DFT results

compound & symmetry & theory & phonon-limited in-plane resistivity ρ$_{ab}$ at room temperature [μΩ cm] & phonon-limited resistivity along the c axis at room temperature [μΩ cm] & λ$_{e}$-ph & electron MFP at room temperature [nm] & expt. \\
\hline
LaCo2B2 & I4/mmm & DFT-r2SCAN & 26.62 & 18.98 & 0.343 & 6.862 & resistivity 70 μΩ cm (polycrystal, 300 K, DC four-probe) \\
Hf-Cu-Ga compound HfCuGa & P$\bar{6}$m2 & DFT-r2SCAN & 17.15 & 45.88 & 0.148 & 16.81 & - \\
tricopper silicide & P4/mmm & DFT-PBEsol & 5.699 & 6.632 & 0.293 & 16.12 & Cu3Si (phase not stated): resistivity 53 μΩ cm (film, 293 K) \\
iridium germanide (Ir$_{3}$Ge) & I4/mcm & DFT-r2SCAN & 97.03 & 72.47 & 0.561 & 3.067 & - \\